At the r2SCAN level, Hf2ZrCrN4 (space group Pmmm) shows a bulk modulus of 259 GPa.
At the LDA level, HfTiVTa2C5 (space group Pm) (under biaxial strain of +2.4% in the (001) plane) shows a density of states within about 0.4 eV of the Fermi level of 0.344 states/eV per atom.
At the r2SCAN level, Sc4BiS3 (space group I4/mmm) (+2% uniaxial strain along [110], other dimensions held) shows a mean distance to the nearest neighbour of 2.643 Å, a shortest distance from Bi to its first shell of neighbours of 2.769 Å and a longest distance from Bi to its first shell of neighbours of 2.909 Å.
According to DD-r²SCANH, RbAuS2 (space group Cmcm) has a calculated band gap of 2.7 eV.
At the LDA level, Ge5C3 (space group P-43m) shows a bulk modulus of 142 GPa.
At the PBEsol level, CaBi2O6 (space group P-31m) (under biaxial strain of +0.5% in the (10-10) plane) (remark: doubtful) shows a hole mass (harmonic mean over directions) of 3.562 m_e.
At the vdW-DF-cx level, BaLa2Ir (space group R-3m) (under biaxial strain of -0.5% in the (0001) plane) shows a volume of 37 Å³ per atom.
According to EAM (force field), Ta8Ni3Pt (space group I4122) has a transverse speed of sound in a polycrystal of 1.820 km/s and an elastic Debye temperature of 242.0 K.
According to PET-OMat-S (machine-learned potential), TaW6Al (space group R-3m) has a lowest optical phonon at the zone centre (negative if imaginary) of 100.9 cm⁻¹.
According to PBEsol, Pt2Cu2Zn (space group R-3m) has a volume of 13 Å³ per atom.
According to LDA, La2FeTe (space group R-3m) (on the lattice of La2GaTe) has a net moment of 0.3 μB per atom.
At the MACE-MPA-0+D3(BJ) (machine-learned potential) level, CsNa2AsO4 (space group I-42m) shows a volume of 17 Å³ per atom.
At the PBEsol level, K2BaMnV2O8 (space group P-3m1) (-1% biaxial strain in the (11-20) plane) shows a largest spin moment on one atom of 3.914 μB, an energy relative to the unstrained cell of 1.577 meV/atom and a mean in-plane stress, positive in tension of -1.508 GPa.
According to rev-vdW-DF2, Na2PdI6 (space group R-3) has a lowest optical phonon at the zone centre (negative if imaginary) of 36.64 cm⁻¹.
At the optPBE-vdW level, KCO2H (space group Cmcm) (under biaxial strain of -2% in the (100) plane) shows an energy relative to the unstrained cell of 1.640 meV/atom and a mean in-plane stress, positive in tension of -0.698 GPa.
At the r2SCAN level, CeNi (space group Cmcm) (uniaxial [010] strain of +0.5%) shows a longest distance from Ce to its first shell of neighbours of 3.129 Å.
At the PET-OMat-S (machine-learned potential) level, Zr3TaGa2 (space group P-3m1) (remark: without LO-TO splitting) shows a top optical phonon of 221 cm⁻¹.
At the MACE-MPA-0 (machine-learned potential) level, MnBi2FeO6 (space group R-3) shows a bulk modulus of 105 GPa.
According to r2SCAN, WNi3 (space group P63/mmc) (under biaxial strain of +2.4% in the (11-20) plane) has a reflectance at 589 nm of 65.85 %, a refractive index at 589 nm of 4.864, an extinction coefficient at 589 nm of 4.752, a refractive index at 193 nm of 1.121 and an extinction coefficient at 193 nm of 2.229.
According to PBEsol, AgSbSe (space group Pnma) has a shear modulus (Hill average) of 11.37 GPa, a Young's modulus (Hill average) of 31.45 GPa, a Poisson's ratio (Hill average) of 0.383, a longitudinal speed of sound in a polycrystal of 3.166 km/s, a transverse speed of sound in a polycrystal of 1.377 km/s and an elastic Debye temperature of 151.6 K.
According to rSCAN, EuPtGe3 (space group I4mm) (using the EuCoGe3 cell parameters) has a net moment of 1.4 μB per atom. Measurements on unstrained EuPtGe3 (BaNiSn3-type tetragonal, I4mm) find a saturation moment per atom of 1.3 μB (single crystal, in a saturating field, 1.85 K, magnetisation).
At the mBEEF level, CdI3 (space group C2) (under biaxial strain of +1.6% in the (100) plane) shows an onset of strong absorption (10 per μm) of 2.594 eV, a reflectance at 589 nm of 18.49 %, a refractive index at 589 nm of 2.509, an extinction coefficient at 589 nm of 0.000, a refractive index at 193 nm of 2.111 and an extinction coefficient at 193 nm of 0.543.
At the HSE06+D3 level, Ar (space group Fm-3m) (P = 4 GPa) shows a Poisson's ratio (Hill average) of 0.361. Measurements on Ar (solid, Fm-3m) at ambient pressure find a Poisson's ratio of 0.27 (60 K, sonic).
According to r²SCANh, Sn2As2Te5 (space group P-3m1) (under biaxial strain of -1% in the (0001) plane) (remark: doubtful) has a calculated smallest direct gap of 0.467 eV.